Sc2Ni5RhB4 (space group Cmmm) / r2SCAN-L / volume 10.8 Å³/atom
ordered MgSe0.25Te0.75 (space group R3m) / LDA / volume 31.2 Å³/atom
MnCoP4 (space group P2/m), on the lattice of MnRuP4 / r2SCAN / mean distance to the nearest neighbour 2.295 Å / mean distance from the Co site to its 6 nearest neighbours 2.326 Å
EuMn2P2 (space group P-3m1) / r2SCAN (remark: doubtful; without LO-TO splitting) / top optical phonon 284 cm-1
Mg3HfZr2Ir3Al3 (space group Imm2) / vdW-DF3-opt1 (remark: doubtful) / hole mass (harmonic mean over directions) 0.616 m_e
Al4NP2As (space group Pm) / r2SCAN / mean distance from the Al site to its first shell of neighbours 2.231 Å
Fe8Co2InSn (space group I4/mmm) / r2SCAN / density 8.391 g/cm³ / mean distance to the nearest neighbour 2.531 Å / lattice constant a 4.288 Å / lattice constant c 17.18 Å / mean distance from the In site to its 14 nearest neighbours 2.859 Å
Ir2InSn (space group P4/mmm) / PBEsol / elastic constant C33 283.9 GPa / elastic constant C44 47.82 GPa / Drude plasma energy (mean over directions) 6.152 eV / Drude plasma energy (in the basal plane) 5.082 eV / Drude plasma energy (along c) 7.866 eV / resistivity times mean free path, ρλ (mean over directions) 12.14 10⁻¹⁶ Ω m²
ZrSnSe3Te (space group P3m1) / r2SCAN+rVV10 / volume 27.5 Å³/atom
GdPd2In (space group Fm-3m), -1% biaxial strain parallel to (001) / PBEsol+U+SOC / density of states within about 0.2 eV of the Fermi level 0.563 states/eV per atom / largest spin moment on one atom 6.882 μB / largest orbital moment on one atom, in size 0.002 μB
VPbO2 (space group R-3m) / r2SCAN / energy of formation -1.84 eV/atom
fergusonite YNbO4 (space group C2/c) / LDA / volume 11.9 Å³/atom; vs measured: volume 12.22 Å³/atom (diffraction)
SrPdAlSi2 (space group I-4m2) / SevenNet-0 (machine-learned potential) / energy of formation -0.60 eV/atom
Zr2VZn (space group P4/mmm) / rVV10 / density of states within about 0.2 eV of the Fermi level 1.446 states/eV per atom / mean Fermi velocity 2.561 10⁵ m/s
CaO2 (space group Cmcm), constrained to the SrO2 lattice / r2SCAN / lowest optical phonon at the zone centre (negative if imaginary) 74.23 cm⁻¹
Pd5SnSe2 (space group I4/mmm) / HSE06+D3(BJ) / volume 16.6 Å³/atom